{"formula": "tetragonal ordered Mg₀.₅Zn₀.₅C₂N₂S₂", "sg": "I4̄, No. 82", "xc": "PBEsol", "remark": "doubtful", "hole effective mass (harmonic mean over directions) [m_0]": 4.195}
{"formula": "KVCl3", "sg": "P63/mmc", "xc": "PBEsol+DMFT", "remark": "not the ground state", "maximum PM-phase persistent d-shell moment [Bohr magnetons]": 2.946, "largest instantaneous d-shell magnetic moment [Bohr magnetons]": 3.024}
{"formula": "orthorhombic ordered Cd₀.₈Hg₀.₂S₀.₈Te₀.₂", "sg": "Imm2, No. 44", "case": "+2% biaxial strain in the (001) plane, other dimensions held", "xc": "HSE06", "calculated bandgap energy [eV]": 1.05}
{"formula": "orthorhombic ordered PbHf₀.₅Ti₀.₅O₃", "sg": "Imm2, No. 44", "xc": "MACE-MPA-0 (machine-learned potential)", "average volume per atom [Å3/atom]": 14.8}
{"formula": "trigonal Sc₃InAl₂N₆", "sg": "P3̄m1, No. 164", "xc": "r2SCAN", "hole effective mass (harmonic mean over directions) [m_0]": 0.650, "Hill shear modulus [GPa]": 137.1, "Young's modulus (Voigt–Reuss–Hill average) [GPa]": 341.5, "C11 [GPa]": 434.9, "C12 [GPa]": 139.0}
{"formula": "Mg3Zn2S3Se2", "sg": "R3m", "case": "at 3 GPa", "xc": "r2SCAN", "low-frequency dielectric constant": 7.1}
{"formula": "tetragonal dizirconium silicide", "sg": "I4/mcm, No. 140", "xc": "r2SCAN", "cell parameter a [Å]": 6.632, "c [Å]": 5.293, "D_calc [g/cm3]": 6.007, "average nearest-neighbor distance ⟨dNN⟩ [Å]": 2.768, "experimental value": "a = 6.57 Å, density 6.04 g/cm³ (Al2Cu type)"}
{"formula": "SrCaN12", "sg": "F222", "xc": "SG4", "average volume per atom [Å3/atom]": 14.0}
{"formula": "orthorhombic Sc₂NiZn", "sg": "Amm2, No. 38", "xc": "PBEsol", "remark": "without LO-TO splitting", "maximum zone-center phonon frequency (no LO-TO splitting) [1/cm]": 261}
{"formula": "Pt7Ni2", "sg": "P-31m", "case": "at 2.5 GPa", "xc": "r2SCAN+rVV10", "average volume per atom [Å3/atom]": 14.2}
{"formula": "tetragonal YCoZnAl₂", "sg": "I4mm, No. 107", "xc": "HSE12s", "average volume per atom [Å3/atom]": 17.4}
{"formula": "Mo3Cu", "sg": "Immm", "xc": "PBEsol", "lowest Γ-point phonon frequency excluding acoustic modes (imaginary reported as negative) [1/cm]": 122.3, "electron-phonon coupling strength λ": 0.673, "mean free path of electrons at room temperature [nm]": 3.716}
{"formula": "hexagonal ScIn₂GaO₆", "sg": "P6̄m2, No. 187", "xc": "CAM-B3LYP", "calculated direct band gap [eV]": 6.813}
{"formula": "monoclinic TaNbRuCu", "sg": "P2/m, No. 10", "xc": "WC", "average DOS within approximately ±0.2 eV of the Fermi level [states/eV per atom]": 0.774, "⟨vF⟩ [10⁵ m/s]": 4.605, "direction-averaged Drude plasma frequency [eV]": 5.918, "(ρλ)_avg over directions [10⁻¹⁶ Ω m²]": 7.808}
{"formula": "ZnCN2", "sg": "I-4m2", "xc": "HSE06", "calculated bandgap energy [eV]": 4.22, "experimental value": "ZnCN2 (I-42d): band gap 4.32 eV (indirect gap)"}
{"formula": "rhombohedral CaGa₂Bi₂O₇", "sg": "R32, No. 155", "xc": "PBEsol", "electron effective mass [m_0]": 0.91}
{"formula": "orthorhombic La₂Au", "sg": "Immm, No. 71", "xc": "r2SCAN", "average DOS within approximately ±0.4 eV of the Fermi level [states/eV per atom]": 1.339, "direction-averaged Drude plasma frequency [eV]": 3.936, "(ρλ)_avg over directions [10⁻¹⁶ Ω m²]": 12.49}
{"formula": "monoclinic ordered AgGaSe₀.₅S₀.₅Te", "sg": "C2, No. 5", "case": "+1% biaxial strain in the (001) plane, other dimensions held", "xc": "rMGGAC", "calculated bandgap energy [eV]": 1.69}
{"formula": "hexagonal MnAu₅", "sg": "P6̄2m, No. 189", "case": "+2.25% shear strain between [0001] and [1-100]", "xc": "PBEsol", "lowest Γ-point phonon frequency excluding acoustic modes (imaginary reported as negative) [1/cm]": 52.15}
{"formula": "monoclinic HfSnTe₄", "sg": "C2/m, No. 12", "xc": "rev-vdW-DF2", "bulk elastic modulus [GPa]": 29}
{"formula": "CaBi2ZrO6", "sg": "R3", "case": "at 6 GPa", "xc": "LDA", "mean high-frequency relative permittivity": 5.832, "isotropically averaged refractive index n(λ → ∞)": 2.415, "extraordinary minus ordinary refractive index": -0.092}
{"formula": "tetragonal yttrium niobate", "sg": "I4₁/amd, No. 141", "xc": "MACE-MPA-0 (machine-learned potential)", "bulk elastic modulus [GPa]": 123}
{"formula": "tetragonal CaNb₂Ir₂", "sg": "I4/mmm, No. 139", "xc": "r2SCAN", "ρph(300 K) in the ab plane [μΩ-cm]": 20.05, "phonon resistivity ρph parallel to c at room temperature [μΩ-cm]": 17.31, "electron-phonon coupling strength λ": 0.234, "mean free path of electrons at room temperature [nm]": 10.47}
{"formula": "trigonal Al₆P₂AsSb₃", "sg": "P3m1, No. 156", "case": "+3% biaxial strain in the (11-20) plane", "xc": "r2SCAN", "cell parameter a [Å]": 4.207, "c [Å]": 21.09, "D_calc [g/cm3]": 3.491, "average nearest-neighbor distance ⟨dNN⟩ [Å]": 2.524, "minimum first-shell coordination distance d_min of As [Å]": 2.524, "maximum first-shell As–neighbour separation r_max [Å]": 2.565}